Simulation summary

formula & symmetry & system & method & remark & result & experimental value \\
\hline
rocksalt silver(I) chloride & - & - & GFN1-xTB (tight binding) & - & G$_{Hill}$ 8.93 GPa; E$_{Hill}$ 25.58 GPa; elastic stiffness c11 105.2 GPa; elastic stiffness c12 42.25 GPa; elastic stiffness c44 2.41 GPa; Poisson's ratio (Voigt–Reuss–Hill average) 0.433 & shear modulus 7.1 GPa, Young's modulus 20 GPa, C11 60 GPa (NaCl structure), C12 36.2 GPa (single crystal, 293 K, ultrasonic), C44 6.3 GPa (NaCl type, single crystal, 298 K), Poisson's ratio 0.415 (rock salt, 293 K, Hill average of single-crystal constants, ultrasonic pulse) \\
FeSeS & No. 10 & 1/1 superlattice & PET-OMat-S (machine-learned potential) & - & G$_{Hill}$ 101.3 GPa; E$_{Hill}$ 239.7 GPa; highest zone-center phonon frequency of the computed cell 380.1 cm-1; Poisson's ratio (Voigt–Reuss–Hill average) 0.182; isotropic aggregate V$_P$ 6.553 km/s; transverse wave speed c$_T$ in a polycrystalline solid 4.084 km/s & - \\
Mo$_2$WNb & No. 225 & - & PET-OMAD-S (machine-learned potential) & - & G$_{Hill}$ 90.76 GPa; E$_{Hill}$ 242.2 GPa; elastic stiffness c11 406.4 GPa; elastic stiffness c12 162.4 GPa; elastic stiffness c44 74.33 GPa; Poisson's ratio (Voigt–Reuss–Hill average) 0.334 & - \\
TlSr & No. 221 & - & PET-OMAD-S (machine-learned potential) & - & G$_{Hill}$ 10.96 GPa; E$_{Hill}$ 28.96 GPa; elastic stiffness c11 31.26 GPa; elastic stiffness c12 24.80 GPa; elastic stiffness c44 23.23 GPa; Poisson's ratio (Voigt–Reuss–Hill average) 0.321 & - \\
CdZnSSe & P3m1 & - & Stillinger-Weber (force field) & - & G$_{Hill}$ 35.09 GPa; E$_{Hill}$ 89.99 GPa; elastic stiffness c11 115.8 GPa; elastic stiffness c12 48.40 GPa; elastic stiffness c13 41.56 GPa; elastic stiffness c33 125.1 GPa & - \\
TaNb2B6 & R-3m & - & DFT (PBEsol) & - & G$_{Hill}$ 223.7 GPa; E$_{Hill}$ 540.5 GPa; highest zone-center phonon frequency of the computed cell 812.2 cm-1; ΔE$_{mix}$ vs. P6/mmm TaB$_2$ and P6/mmm NbB$_2$ -3.574 meV atom⁻¹; Poisson's ratio (Voigt–Reuss–Hill average) 0.208; isotropic aggregate V$_P$ 8.317 km/s & - \\
CsCl-type CaPd & No. 221 & - & SevenNet-0 (machine-learned potential) & - & G$_{Hill}$ 18.31 GPa; E$_{Hill}$ 49.62 GPa; elastic stiffness c11 72.18 GPa; elastic stiffness c12 49.56 GPa; elastic stiffness c44 25.28 GPa; Poisson's ratio (Voigt–Reuss–Hill average) 0.355 & - \\
Hg2SeTe & P-4m2 & - & DFT (PBEsol) & - & G$_{Hill}$ 13.59 GPa; E$_{Hill}$ 37.12 GPa; elastic stiffness c11 70.74 GPa; elastic stiffness c12 27.79 GPa; elastic stiffness c13 40.79 GPa; elastic stiffness c33 55.76 GPa & - \\
delafossite copper scandium oxide & No. 166 & - & PET-OMAD-S (machine-learned potential) & - & G$_{Hill}$ 31.49 GPa; E$_{Hill}$ 88.01 GPa; highest zone-center phonon frequency of the computed cell 687.4 cm-1; Poisson's ratio (Voigt–Reuss–Hill average) 0.397; isotropic aggregate V$_P$ 6.307 km/s; transverse wave speed c$_T$ in a polycrystalline solid 2.603 km/s & - \\
ZrNi2Sn & Fm-3m & - & DFT (PBEsol) & doubtful: differences from other cells or methods may come from unequal k-meshes, smearings or other settings & G$_{Hill}$ 52.93 GPa; E$_{Hill}$ 143.5 GPa; elastic stiffness c11 206.1 GPa; elastic stiffness c12 144.6 GPa; elastic stiffness c44 76.15 GPa & - \\
InTi$_3$N$_4$ & No. 221 & - & GFN1-xTB (tight binding) & - & G$_{Hill}$ 136.4 GPa; E$_{Hill}$ 342.7 GPa; highest zone-center phonon frequency of the computed cell 728.2 cm-1; Poisson's ratio (Voigt–Reuss–Hill average) 0.257; isotropic aggregate V$_P$ 7.375 km/s; transverse wave speed c$_T$ in a polycrystalline solid 4.221 km/s & - \\
cubic BAs & F-43m & - & DFT (PBE) & - & G$_{Hill}$ 125.0 GPa; E$_{Hill}$ 285.0 GPa; elastic stiffness c11 266.7 GPa; elastic stiffness c12 64.57 GPa; elastic stiffness c44 144.1 GPa; highest zone-center phonon frequency of the computed cell 713.4 cm-1 & shear modulus 128 GPa (cubic), Young's modulus 388 GPa (cubic, single crystal), C11 291 GPa (single crystal, 295 K, picosecond interferometry), C12 76 GPa (single crystal, 295 K, picosecond interferometry), C44 173 GPa (single crystal, 295 K, picosecond interferometry) \\
MoSiC2 & P-4m2 & - & MACE-MPA-0 (machine-learned potential) & - & G$_{Hill}$ 68.84 GPa; E$_{Hill}$ 179.7 GPa; elastic stiffness c11 282.9 GPa; elastic stiffness c12 45.40 GPa; elastic stiffness c13 111.6 GPa; elastic stiffness c33 290.9 GPa & - \\
rock-salt CaTe & Fm-3m & - & DFT (PBEsol) & - & G$_{Hill}$ 25.35 GPa; E$_{Hill}$ 62.92 GPa; elastic stiffness c11 93.92 GPa; elastic stiffness c12 13.84 GPa; elastic stiffness c44 18.50 GPa & - \\
K4BrF3 & Pm-3m & - & PET-OMAD-S (machine-learned potential) & - & G$_{Hill}$ 12.86 GPa; E$_{Hill}$ 32.16 GPa; highest zone-center phonon frequency of the computed cell 252.8 cm-1; Poisson's ratio (Voigt–Reuss–Hill average) 0.251; isotropic aggregate V$_P$ 3.944 km/s; transverse wave speed c$_T$ in a polycrystalline solid 2.274 km/s & - \\
ordered Cs$_{0.75}$Rb$_{0.25}$F & No. 221 & - & DFT (PBEsol) & - & G$_{Hill}$ 11.57 GPa; E$_{Hill}$ 30.29 GPa; highest zone-center phonon frequency of the computed cell 148.9 cm-1; ΔE$_{mix}$ vs. Fm$\bar{3}$m CsF and Fm$\bar{3}$m RbF 9.693 meV atom⁻¹; Poisson's ratio (Voigt–Reuss–Hill average) 0.309; isotropic aggregate V$_P$ 3.031 km/s & - \\